DFT results

We ran SevenNet-0 (machine-learned potential) on orthorhombic Pb4SeTe2S (#65) and found that its elastic Debye temperature is 164.9 K.
When tetragonal Fe12CoNiPt2 (#139) is calculated with PET-OMat-S (machine-learned potential), the elastic Debye temperature is 356.3 K.
When tetragonal Au2PdSn (#119) is calculated with DFT (PBEsol), the elastic Debye temperature is 148.4 K.
When orthorhombic Cu8In (#71) is calculated with PET-MAD-S 1.6 (machine-learned potential), the elastic Debye temperature is 330.9 K.
When rhombohedral Rb3TiCl6 (#148) is calculated with DFT (PBEsol), the elastic Debye temperature is 129.1 K.
We ran MACE-MPA-0 (machine-learned potential) on monoclinic K2PbGe2Se4 (#12) and found that its elastic Debye temperature is 139.7 K.
When NbRh2Al (P4/mmm) is calculated with DFT (PBEsol), the elastic Debye temperature is 474.2 K.
We ran DFT (r2SCAN) on ZrCoCu2 (I4/mmm) and found that its elastic Debye temperature is 330.4 K.
When orthorhombic Ge5Si3C2 (#44) is calculated with PET-OMAD-S (machine-learned potential), the elastic Debye temperature is 451.0 K.
When triclinic RbCdSbBr3Cl3 (#1) is calculated with DFT (r2SCAN), the elastic Debye temperature is 118.5 K.
We ran PET-OMat-S (machine-learned potential) on monoclinic Fe4Pt3Cu2 (#12) and found that its elastic Debye temperature is 315.1 K.
When orthorhombic ScNi4Pt (#65) is calculated with MACE-MPA-0 (machine-learned potential), the elastic Debye temperature is 387.3 K.
We ran PET-OMAD-S (machine-learned potential) on orthorhombic BaSrLa2Ni2O8 (#38) and found that its elastic Debye temperature is 390.4 K. Measurements on LaSr0.5Ba0.5NiO4 (alloy, I4/mmm) find a Debye temperature of 368 K (calorimetric, T^3 term of specific heat below 16 K).
When monoclinic BiAl2BO6 (#5) is calculated with DFT (PBEsol), the elastic Debye temperature is 425.7 K.
When monoclinic AlGa2PAs2 (#12) is calculated with SevenNet-l3i5 (machine-learned potential), the elastic Debye temperature is 286.8 K.
We ran DFT (r2SCAN) on monoclinic Sn3GeSi9C (#8) and found that its elastic Debye temperature is 439.6 K.